formula & space group & method & volume [Å³/atom] & observed \\
\hline
NbVMo3 & Cmcm & PBEsol & 15.2 & - \\
Co$_5$CuPt$_2$ & Cmmm, #65 & PBEsol & 11.8 & - \\
AgHgLa$_4$MgSn & Pmmm, #47 & r²SCAN+D3(BJ) & 29.3 & - \\
B$_4$Hf$_5$Nb & P4/m, #83 & PBEsol & 13.9 & - \\
AsSmTe & Pnma, #62 & SevenNet-l3i5 (machine-learned potential) & 26.7 & volume = 25.89 Å³/atom (293 K, diffraction) \\
NiPdRu$_2$Sn$_4$Ta$_4$ & I$\bar{4}$, #82 & HSE06 & 19.0 & - \\
In$_3$NiPd & P$\bar{3}$m1, #164 & PET-OMat-S (machine-learned potential) & 19.5 & - \\
AsSe & Fm-3m & optB88-vdW & 22.3 & AsSe (P21/c): volume = 26.63 Å³/atom (diffraction) \\
Cl$_6$KMgSb & P312, #149 & PET-OMat-S (machine-learned potential) & 31.0 & - \\
Cu$_2$Se$_2$Sr & P$\bar{3}$m1, #164 & PBEsol & 20.3 & - \\
Co$_8$Pt$_3$ & C2/m, #12 & MEAM (force field) & 12.6 & - \\
Al$_4$CaPo$_8$Sr & P422, #89 & PBEsol & 33.5 & - \\